## AuTaS4 (I4/mcm)
rev-vdW-DF2 results
magnetization M: 0.00 μB/atom

## CsAgHgSe2 (Cmme)
HSE06 hybrid DFT results
calculated band gap: 1.40 eV

## RaFeO3 (R-3m)
r²SCAN+U results
formation energy per atom: -2.11 eV/atom

## Ba2GaSi3 (P6/mmm)
r2SCAN meta-GGA results
formation energy per atom: -0.49 eV/atom

## δ-Ni2Al3 (P-3m1)
GGA-PBE results
formation energy per atom: -0.61 eV/atom
experimental value: formation enthalpy -282.6 kJ/mol (δ)

## Cs2HgGeF6 (Fm-3m)
HSE06 hybrid DFT results
calculated band gap: 5.03 eV

## Fe2ScOsO8 (Cmmm)
r²SCAN+U results
formation energy per atom: -1.91 eV/atom

## Li5CuO3 (Cmme)
r2SCAN meta-GGA results
mass per unit volume: 3.09 g/cm³
energy above the convex hull of competing phases: 41 meV per atom
cohesion energy: 3.97 eV/atom

## monoclinic CuF2 (P21/c)
r²SCAN+rVV10 results
spin polarisation of the current along its most favourable direction: 0.0 %
largest altermagnetic band splitting: 0.00 eV
average altermagnetic (AM) splitting of opposite-spin bands: 0.000 eV
energy gain of the most stable altermagnetic configuration over the lowest non-altermagnetic one: -5.6 meV per magnetic atom

## EuTiO3Br (C2/m)
r2SCAN meta-GGA results
remark: the magnetic order is undecided
maximum on-site magnetic moment: 5.94 Bohr magnetons
net magnetization: 0.72 T
energy advantage of parallel spin alignment over the best alternative arrangement: 0.0 meV per magnetic atom

## PdF3 (R-3)
r2SCAN meta-GGA results
maximum on-site magnetic moment: 1.29 Bohr magnetons
net magnetization: 0.23 T
energy advantage of parallel spin alignment over the best alternative arrangement: 6 meV per magnetic atom
experimental value: ordered moment 1.75 μB (powder, for Pd, neutron diffraction), saturation moment per atom 0.225 μB (LiSbF6 type, 4.2 K, magnetization vs 1/H)

## LiAlO2 (Pna21)
G0W0 from r²SCAN results
Eg,dir − Eg (G0W0 on r2SCAN): 0.22 eV

## CsLiI2 (P4/nmm)
HSE06 hybrid DFT results
calculated band gap: 4.47 eV

## NaMn3O6 (Cm)
GGA-PBE results
mass per unit volume: 4.16 g/cm³
energy above the convex hull of competing phases: 47 meV per atom
cohesion energy: 4.86 eV/atom

## LiNiP (Pnma)
the learned potential PET-OMATPES, at its own relaxed structure and not DFT's results
equilibrium volume predicted by a machine-learned interatomic potential: 12.21 Å3/atom
formation energy after relaxation with a machine-learned potential only: -0.721 eV/atom
distance to the convex hull for the structure optimised solely with a machine-learnt potential: -20 meV per atom

## KGd2Cl4F3 (Cmmm)
r2SCAN meta-GGA results
mass per unit volume: 3.81 g/cm³
energy above the convex hull of competing phases: 55 meV per atom
cohesion energy: 4.90 eV/atom

## TiFeBe4 (F-43m)
r2SCAN meta-GGA results
maximum on-site magnetic moment: 1.17 Bohr magnetons
net magnetization: 0.00 T
abs((N_↑ − N_↓)/(N_↑ + N_↓)) at EF: 99 %

## SrLuAlO4 (I4mm)
HSE06 hybrid DFT results
calculated minimum direct energy gap: 5.85 eV

## LuZnBiO (P4/nmm)
HSE06 hybrid DFT results
magnetization M: 0.00 μB/atom

## CdTi(BO3)2 (P63/m)
r2SCAN meta-GGA results
incompressibility: 152 GPa

## Fe3AlC (R-3m)
r2SCAN meta-GGA results
mass per unit volume: 6.18 g/cm³
energy above the convex hull of competing phases: 114 meV per atom
cohesion energy: 5.07 eV/atom
Fermi-level density of states: 0.64 per eV per atom

## Mn2IrIn (P4/mmm)
r2SCAN meta-GGA results
formation energy per atom: -0.26 eV/atom

## KClO2 (Cmcm)
r2SCAN meta-GGA results
formation energy per atom: -0.77 eV/atom

## MnFeO3 (C2)
r²SCAN+U results
energy above the convex hull of competing phases: 41 meV per atom

## TmIr3B2 (P6/mmm)
r2SCAN meta-GGA results
V/N: 13.2 Å3/atom

## BaAu2 (Pnma)
GGA-PBE results
mass per unit volume: 9.32 g/cm³
energy above the convex hull of competing phases: 147 meV per atom
cohesion energy: 3.27 eV/atom
Fermi-level density of states: 0.11 per eV per atom

## NaLu(IO3)4 (P1)
GGA-PBE results
mass per unit volume: 4.88 g/cm³
energy above the convex hull of competing phases: 28 meV per atom
cohesion energy: 3.56 eV/atom

## FeV2O7 (C2/c)
r²SCAN+U results
maximum on-site magnetic moment: 3.32 Bohr magnetons
net magnetization: 0.00 T
energy advantage of parallel spin alignment over the best alternative arrangement: -17 meV per magnetic atom

## Pb3InTe4 (Fm-3m)
r²SCAN+rVV10 results
V/N: 33.4 Å3/atom

## cubic perovskite LiBaF3
r2SCAN meta-GGA results
incompressibility: 80 GPa
experimental value: bulk modulus 75.9 GPa (powder, equation of state from high-pressure diffraction)

## NbBr5 (P63/mmc)
HSE06+D3 results
V/N: 35.7 Å3/atom
experimental value: NbBr5 (P-1): volume 30.28 Å³/atom (215 K, diffraction)

## LuSF (P63/mmc)
GGA-PBE results
calculated band gap: 2.59 eV